DFT results

| compound | symmetry | system | functional | remark | computed VBM–CBM gap [eV] | observed |
|---|---|---|---|---|---|---|
| orthorhombic Cr$_4$Ni (0 1 0) | No. 69 | 7.7 Å thick film | HSE06 | - | 0.00 | - |
| orthorhombic SnS (0 0 1) | No. 19 | 13.9 Å thick film | WC | - | 1.03 | bulk SnS (orthorhombic layered, Pnma): band gap = 1.15 eV (80 K, optical absorption) |
| FeCo$_4$Ge | - | (100)-cut slab, ~15 Å thick, indexed on the ordered crystal's axes, outermost Co replaced by Ir | HSE06 | - | 0.00 | - |
| MnZn11Ga | Cm | - | PBEsol | - | 0.00 | - |
| InSeO3F | P-1 | (001) surface, 19.6 Å film | PBEsol | - | 2.99 | - |
| monoclinic Cu$_2$SiTe$_3$ (0 1 0) | No. 9 | 18.7 Å thick film | PBEsol | - | 0.00 | - |
| orthorhombic CaVO3 | Pnma | (100) surface, 8.0 Å film | HSE06 | doubtful | 0.67 | - |
| hexagonal CaYRh$_4$Sn$_2$ (11$\bar{2}$0) | No. 187 | 8.9 Å thick film | HSE12 | - | 0.00 | - |
| Sc3ZnAl2 | P4/mmm | - | HSE06 | - | 0.00 | - |
| rhombohedral IrCo$_3$Ni (11$\bar{2}$0) | No. 160 | 5.1 Å thick film | PBEsol | - | 0.00 | - |
| CsBr | - | (10$\bar{1}$0)-cut slab, approximately 13 Å thick, with Tl on the outermost Cs sites | HSEsol | - | 4.31 | - |
| monoclinic NbVS$_5$ | No. 11 | ultrathin sheet, 1L | HSE12s+SOC | - | 0.00 | - |
| orthorhombic Ag$_3$AuCu$_2$Ga$_4$ | No. 38 | - | HSE06 | - | 0.00 | - |
| Sc2Pd2Ge3 | Cmcm | - | HSEsol | - | 0.00 | - |
| trigonal Ca$_2$SnTe$_3$ (11$\bar{2}$0) | No. 164 | 13.4 Å thick film | HSE06 | - | 1.70 | - |
| trigonal SnHgS$_2$ | No. 164 | - | HSE06 | doubtful: it relaxed to a cell whose proportions differ from the given one's by over 8% | 0.51 | - |
| BaCaCdAsBi | Cmc21 | (010) surface, 9.3 Å film | SCAN+rVV10 | - | 0.20 | - |
| tetragonal Sc$_2$Au$_3$Ag (1 1 0) | No. 99 | 5.0 Å thick film | HSE06 | - | 0.00 | - |
| rhombohedral ordered AlP$_{0.2}$Sb$_{0.8}$ (11$\bar{2}$0) | No. 160 | 8.5 Å thick film | HISS | - | 1.64 | - |
| LiAlSi2O6 | C2/c | (001) surface, 9.8 Å film | HISS | - | 6.04 | - |
| PbHfO3 | P21/m | (010) surface, 10.3 Å film | PBEsol | - | 2.73 | bulk PbHfO3 (perovskite, Pbam): band gap = 3.4 eV (optical measurement) |
| tetragonal CuFeSb (1 0 0) | No. 129 | 7.7 Å thick film | PBEsol | - | 0.00 | - |
| tetragonal CsGdTe$_4$ (1 0 0) | No. 125 | 13.5 Å thick film | PBEsol | - | 0.62 | - |
| RbKS | Pnma | (010) surface, 9.9 Å film | r²SCAN | - | 2.21 | - |